1. hexagonal FeGe, +1.5% (10-10) biaxial strain: r2SCAN lowest optical phonon at the zone centre (negative if imaginary) 111.4 cm⁻¹
2. RhNaSSe in R3m: PBEsol (remark: doubtful) static dielectric constant 17.0
3. intermetallic Ni₂Al₃ in I4/mmm: r2SCAN volume 12.5 Å³ per atom
4. hexagonal CrSi₂, -1.5% (0001) biaxial strain: PBEsol+DMFT calculated band gap 0.36 eV; vs measured: unstrained CrSi2 (P6222): band gap 0.3 eV (approximate value)
5. rock-salt PbSe in Fm-3m, -3.6% strain along the [111] axis, no transverse cell relaxation: r2SCAN energy relative to the unstrained cell 9.282 meV/atom, uniaxial stress, positive in tension -2.839 GPa
6. cadmium zinc oxide (CdZn₃O₄) in R3m: Hartree-Fock elastic constant C33 262.1 GPa, elastic constant C44 34.54 GPa, Poisson's ratio (Hill average) 0.350, longitudinal speed of sound in a polycrystal 5.761 km/s, transverse speed of sound in a polycrystal 2.766 km/s, elastic Debye temperature 391.5 K
7. Sr2V2O7 in C2/m: r2SCAN formation energy -3.01 eV per atom
8. AgAsSe₂ in R3m: HSE06 density 6.532 g/cm³, mean distance to the nearest neighbour 2.737 Å, lattice constant a 3.826 Å, lattice constant c 20.50 Å, mean distance from the Ag site to its 6 nearest neighbours 2.899 Å
9. cesium silver bromide (CsAgBr₂) in R-3m: HSE06+BSE binding energy of the lowest direct exciton 0.710 eV, refractive index at 589 nm with excitons 2.044
10. Na2CaHfTe4 in P2/m, -1.6% biaxial strain in the (001) plane: optB88-vdW volume 30.0 Å³ per atom
11. Cu₂GeS₃ in Imm2, under uniaxial strain of +2.4% in the [001] direction: HSE06 calculated band gap 0.77 eV; vs measured: unstrained Cu2GeS3 (Cc): band gap 1.59 eV (exciton photoluminescence)
12. intermetallic CoCu₅ in Cmmm: r2SCAN (remark: without LO-TO splitting) highest zone-center phonon 262 cm⁻¹
13. intermetallic LiZrRhPb in F-43m: BLYP (remark: doubtful) hole mass (harmonic mean over directions) 0.648 m_e
14. intermetallic CuGaZn in P4/nmm, lattice fixed to that of CuGaAl: r2SCAN mean distance to the nearest neighbour 2.480 Å, mean distance from the Zn site to its 4 nearest neighbours 2.495 Å
15. lanthanum oxide (LaO₂) in C2/m: PBEsol (remark: without LO-TO splitting) highest zone-center phonon 864 cm⁻¹
16. YCo2P2 in I4/mmm, -2.4% biaxial strain in the (100) plane, other dimensions held: OFR2 magnetic moment 0.26 μB per atom
17. Sc₃Sb₂Se in Immm, under uniaxial strain of -3.6% in the [100] direction: HSE06 (remark: without LO-TO splitting) highest zone-center phonon 254 cm⁻¹
18. In₅C₃N in P6₃mc: r2SCAN formation energy 0.66 eV per atom
19. barium niobium oxide (Ba₂Nb₂O₇) in C2/m, +3% strain along the [010] axis, no transverse cell relaxation: DD-RSH-CAM calculated band gap 7.67 eV
20. chromium nitride (Cr₃N₂) in R-3m: MACE-MPA-0 (machine-learned potential) lowest optical phonon at the zone centre (negative if imaginary) 143.0 cm⁻¹
21. YZn5Sb in P4/mmm: SevenNet-0 (machine-learned potential) (remark: without LO-TO splitting) highest zone-center phonon 178 cm⁻¹
22. HfMg₂GeSe₆ in R3: PET-OMAD-S (machine-learned potential) formation energy -0.86 eV per atom
23. intermetallic Ti₅Cu in Cmmm: HSE06 formation energy 0.09 eV per atom
24. KCsGe₂F₆ in Pm: HSE06 calculated band gap 4.67 eV